With HSEsol, we obtain for zinc-blende SiGe (space group F4̄3m, no. 216) (+1.5% equibiaxial strain in (111), other strain components zero) a calculated VBM–CBM gap of 1.00 eV. Measurements on Si0.5Ge0.5 (alloy, amorphous) find an optical gap of 1.43 eV (film, hydrogenated a-Si,Ge:H, about 50 at.% Ge, magnetron sputtered, Tauc plot).
Calculations on Sc₃Sb₂S (space group P3̄m1, no. 164) with HISS yield a calculated VBM–CBM gap of 0.00 eV.
Calculations on BeAl₂Te₃Se (space group P1, no. 1) (-3% [100] uniaxial strain) with GGA-PBEsol yield a calculated VBM–CBM gap of 1.46 eV.
With HSE06 hybrid DFT, we obtain for Hg₃Zn₄Te₇ (space group I4̄m2, no. 119) a calculated VBM–CBM gap of 1.06 eV.
Calculations on TiPH (space group F4̄3m, no. 216) with r2SCAN meta-GGA yield a calculated VBM–CBM gap of 0.00 eV.
Calculations on In₃Al₂P₃As₂ (space group R3m, no. 160) (3 GPa) with PBE0 yield a calculated VBM–CBM gap of 2.26 eV.
Calculations on Rh₂CuZn₃ (space group Cmmm, no. 65) (keeping the Rh₂AgZn₃ lattice) with HSE06 hybrid DFT yield a calculated VBM–CBM gap of 0.00 eV.
With HSE06 hybrid DFT, we obtain for Gd₂CN₂O₂ (space group P3̄m1, no. 164) a calculated VBM–CBM gap of 4.98 eV.
With DD-r2SCANH, we obtain for BiVO₄ (space group C2, no. 5) (remark: doubtful: the k-points may have missed a band edge, or a crossing of bands) a calculated VBM–CBM gap of 5.29 eV.
With HSE06 hybrid DFT, we obtain for LiY₂RuO₆ (space group P2₁/c, no. 14) (remark: not the ground state) a calculated VBM–CBM gap of 2.31 eV.
With HSE06 hybrid DFT, we obtain for SiSn (space group R3̄m, no. 166) (+0.5% [0001] uniaxial strain) a calculated VBM–CBM gap of 0.00 eV.
Calculations on CuSiO₃ (space group Pmma, no. 51) (-1.5% [010] uniaxial strain) with HSE06+D3(BJ) (remark: not the ground state) yield a calculated VBM–CBM gap of 3.80 eV. As measured, unstrained CuSiO3 (dehydrated dioptase, R-3) has a band gap of 3.52 eV (powder, 300 K, UV-VIS reflectance).
With r2SCAN meta-GGA, we obtain for Ba₂V₃O₉ (space group P2₁, no. 4) (+1.5% [001] uniaxial strain) a calculated VBM–CBM gap of 0.75 eV.
Calculations on delta-TiN (-1.2% equibiaxial strain in (111)) with r2SCAN meta-GGA yield a calculated VBM–CBM gap of 0.00 eV. Measurements on unstrained TiN (rock-salt (B1), Fm-3m) find a band gap of 0 eV (a metal, no gap).
Calculations on In2AlPAs2 (space group Cm) with r2SCAN0 yield a calculated VBM–CBM gap of 2.07 eV.
Calculations on hexagonal Mg₃BN₃ (+1% equibiaxial strain in (112̄0)) with HSE06 hybrid DFT yield a calculated VBM–CBM gap of 2.59 eV.
With HSE06 hybrid DFT, we obtain for Co₂Cd₂Ge (space group P3̄m1, no. 164) a calculated VBM–CBM gap of 0.00 eV.
Calculations on MgYPd₂ (space group P4/mmm, no. 123) with r2SCAN+rVV10 yield a calculated VBM–CBM gap of 0.00 eV.
Calculations on Ca2SnTe3 (space group P-3m1) with TPSSh yield a calculated VBM–CBM gap of 1.77 eV.
With HSEsol, we obtain for BaZnGe (space group P6₃/mmc, no. 194) (+2.4% equibiaxial strain in (0001)) a calculated VBM–CBM gap of 0.00 eV.
With WC, we obtain for RbCaH₂F (space group P4/mmm, no. 123) a calculated VBM–CBM gap of 2.82 eV.
Calculations on AuAg4 (space group I4/m) (at 2.5 GPa) with mBEEF yield a calculated VBM–CBM gap of 0.00 eV.
With r2SCAN meta-GGA, we obtain for Sc₂SiTe (space group R3̄m, no. 166) (+2% equibiaxial strain in (101̄0), other strain components zero) a calculated VBM–CBM gap of 0.00 eV.
Calculations on BaSrHgAs₂ (space group Cmc2₁, no. 36) (keeping the BaSrHgP₂ lattice) with DFT-LDA (remark: doubtful: the gap is so narrow that the bands may be crossed or inverted) yield a calculated VBM–CBM gap of 0.09 eV.